First-principles data

[rev-vdW-DF2] tungsten(VI) chloride (R-3, No. 148), 1.5 GPa: hole mass (harmonic mean over directions) = 0.823 m_e
[r²SCAN+rVV10] InSnCrCl6 (P3), +1.5% shear strain between [1-100] and [11-20]: hole mass (harmonic mean over directions) = 1.975 m_e, largest spin moment on one atom = 2.770 μB, energy relative to the unstrained cell = 0.262 meV/atom, shear stress = 0.226 GPa
[r²SCAN+rVV10] C10H8Br2F2Sb2Ni (P-1, No. 2): density of states within about 0.4 eV of the Fermi level = 0.060 states/eV per atom, spin polarisation near the Fermi level = -64.68 %, largest spin moment on one atom = 1.147 μB
[DFT (PBEsol)] ZnBa3S4 (R-3c, No. 167): density = 4.493 g/cm³, mean distance to the nearest neighbour = 2.706 Å, lattice constant a = 9.082 Å, lattice constant c = 18.80 Å, mean distance from the S site to its first shell of neighbours = 2.864 Å
[SOGGA11] ZnCuNiY (R3m, No. 160): calculated band gap = 0.00 eV
[DFT (LDA)] trisodium hexafluoroaluminate (I4/mmm, No. 139), 10 GPa (remark: doubtful): hole mass (harmonic mean over directions) = 4.308 m_e
[DFT (r2SCAN)] BiPd4InSb2 (Cm, No. 8), atomic ordering with Cm symmetry: density of states within about 0.4 eV of the Fermi level = 0.431 states/eV per atom, energy relative to the Imm2 order = -7.075 meV/atom
[DFT (PBEsol)] NbCo2 (P63/mmc), -1.5% uniaxial strain along [0001]: density of states within about 0.4 eV of the Fermi level = 1.429 states/eV per atom, spin polarisation near the Fermi level = -6.57 %, largest spin moment on one atom = 0.698 μB, energy relative to the unstrained cell = 2.760 meV/atom, uniaxial stress, positive in tension = -5.258 GPa
[TPSS] Nb2RuIrO8 (Imm2): density of states within about 0.4 eV of the Fermi level = 0.248 states/eV per atom, spin polarisation near the Fermi level = -28.97 %, largest spin moment on one atom = 0.633 μB
[PET-MAD-S 1.6 (machine-learned potential)] PbTa6C3Ge4 (R3m) (remark: without LO-TO splitting): highest zone-center phonon frequency = 773 cm-1
[RPA@PBEsol] FeRhPdGa (F-43m) (remark: doubtful: it includes the strain energy of another functional's geometry): formation energy = -0.47 eV/atom
[hybrid DFT (HSE06)] MnNiSi (P63/mmc): net magnetic moment = 1.28 μB/atom; vs expt.: MnNiSi (Pnma): saturation moment per atom 0.8733 μB (saturation magnetization)
[DFT (PBEsol)] Mn2Ni5Sb (I4/mmm, No. 139): formation energy = -0.15 eV/atom
[DFT (PBEsol)] Cd2Pb3S3Se2 (Imm2), on the lattice of Cd2Hg3S3Se2: hole mass (harmonic mean over directions) = 1.241 m_e
[HSE06+D3(BJ)] C2H6N10S2 (P-1, No. 2): volume = 10.6 Å³/atom
[RPA@r²SCAN] Mg2Cu (Fm-3m): formation energy = 0.08 eV/atom; vs expt.: Mg2Cu (Fddd): formation enthalpy -26.4 kJ/mol (powder, solution calorimetry in liquid tin)